DFT results

Calculations on monoclinic BaSrSb2As2 in Pm with HSE06 (remark: doubtful: it includes the strain energy of another functional's geometry) yield a ΔE_f of -0.83 eV/atom. Calculations on Ge3S2BrCl in Cm with r²SCAN-L yield a direction-averaged hole mass m_h (harmonic mean) of 0.210 m_e. With vdW-DF2, we obtain for rhombohedral Pb2Zn5S5Te2 in R3m a ΔE_f of -0.65 eV/atom. With HSE06, we obtain for SnPb2SSe2 in P-3m1 (remark: doubtful: it includes the strain energy of another functional's geometry) a ΔE_f of -0.51 eV/atom. Calculations on rhombohedral Zn3Ga2O6 in R3m with LDA yield an electron band mass of 0.18 m_e. Calculations on TiAu2 in I4/mmm with r²SCAN yield a volume of 16.9 Å³/atom. When it is measured, the volume is 16.74 Å³/atom (diffraction). Calculations on SrV2PdO8 in P-3 with HSE06 yield a ΔE_f of -2.07 eV/atom. With HSE06, we obtain for orthorhombic CaTi2O4 in Cmcm a ΔE_f of -3.07 eV/atom. With GGA-PBEsol, we obtain for tetragonal Cu2InGaS4 in I-4 a volume of 19.5 Å³/atom. Calculations on orthorhombic Mg3HgS2Se2 in Pmm2 with GGA-PBEsol (remark: doubtful) yield a direction-averaged hole mass m_h (harmonic mean) of 0.749 m_e. With r²SCAN+D3(BJ), we obtain for HfPt2S3Se3 in Cm an electron band mass of 0.46 m_e. With r²SCAN+D3(BJ)+SOC, we obtain for ThCr2Si2-type BaRh2As2 a ΔE_f of -0.94 eV/atom. With mBEEF, we obtain for monoclinic LiSn2I5 in C2 a volume of 42.0 Å³/atom. With r²SCAN, we obtain for IrCu2Ga in P4/mmm a density of electronic states g(E) within roughly 0.2 eV on either side of the Fermi level of 0.271 states/eV per atom and a Fermi-surface average of v_F of 6.567 10⁵ m/s. With PET-MAD-S 1.6+D3(BJ) (machine-learned potential), we obtain for hexagonal LiNbO2 (lithium niobite) in P6_3/mmc (uniaxially strained by +2% along [11-20]) a volume of 9.5 Å³/atom. In experiments on unstrained LiNbO2 (P63/mmc), the volume is 9.66 Å³/atom (diffraction). With GGA-PBEsol, we obtain for MnS2 in Pa-3 a total magnetic moment per atom of 0.33 Bohr magnetons per atom. With AM05, we obtain for orthorhombic Nb (niobium) in Fddd a volume of 18.0 Å³/atom. When Nb (Im-3m) is measured, the volume is 18.07 Å³/atom (diffraction). Calculations on monoclinic HfSn2Se6 in C2/m (using the TiSn2Se6 cell parameters) with optB88-vdW (remark: doubtful: the gap is so narrow that the bands may be crossed or inverted) yield a theoretical lowest direct bandgap of 0.432 eV. Calculations on ScRhZn4 in F-43m with BLYP yield a volume of 15.2 Å³/atom. Calculations on beta-sodium disulfide (+2% equibiaxial strain in (0001)) with GGA-PBEsol yield a frequency of the lowest Γ-point optical mode (negative values denote imaginary frequencies) of 66.93 1/cm, a lattice thermal conductivity at 300 K, averaged over x, y and z of 1.237 W/m·K, a lattice contribution to the thermal conductivity normal to the c axis at 300 K of 1.442 W/m·K, a lattice thermal conductivity parallel to c (300 K) of 0.828 W/m·K and a direction-averaged lattice contribution to the thermal conductivity at 300 K with every element isotopically pure of 1.238 W/m·K. With SevenNet-l3i5 (machine-learned potential), we obtain for Ti2NbIr in P42/mmc a frequency of the lowest Γ-point optical mode (negative values denote imaginary frequencies) of 58.23 1/cm. With HSE06, we obtain for monoclinic BeMg3S4 in Cm a theoretical band gap E_g of 4.54 eV. Calculations on LiIrGa2 in Fm-3m with r²SCAN+rVV10 yield a density of electronic states g(E) within roughly 0.2 eV on either side of the Fermi level of 0.352 states/eV per atom and a Fermi-surface average of v_F of 8.747 10⁵ m/s. Calculations on rhombohedral In2Ga5As7 in R3m (using the In2Ga5P7 cell parameters) with r²SCAN yield an average nearest-neighbor distance of 2.387 Å and a mean distance d_avg of the 4 nearest atoms from the As site of 2.421 Å. With r²SCAN, we obtain for monoclinic ordered Mg0.5Hg0.5S in Cm a theoretical lowest direct bandgap of 1.968 eV. Calculations on Cs2ZnF4 in I4/mmm with GGA-PBEsol yield a theoretical lowest direct bandgap of 5.537 eV. Calculations on trigonal YAlO3 (yttrium orthoaluminate) in P3m1 (-2% equibiaxial strain in (0001)) with MACE-MPA-0 (machine-learned potential) yield a volume of 12.7 Å³/atom. Measurements on unstrained YAlO3 (P63/mmc) find a volume of 12.34 Å³/atom (diffraction). With GGA-PBEsol, we obtain for cubic Cs2NaIrCl6 in Fm-3m a compression modulus of 24 GPa. With M06-SX, we obtain for rhombohedral Mg2AuAl3 in R-3m a theoretical band gap E_g of 0.00 eV. Calculations on TiVGe in P4/nmm with GGA-PBEsol yield a frequency of the lowest Γ-point optical mode (negative values denote imaginary frequencies) of 124.8 1/cm. With HISS, we obtain for cubic TaIrTiAl in F-43m (remark: not the ground state; without LO-TO splitting) a top zone-centre optical mode of 331 1/cm. Calculations on monoclinic Cu2CdSnTe3S in Cm with r²SCAN+D3(BJ) yield a volume of 27.2 Å³/atom.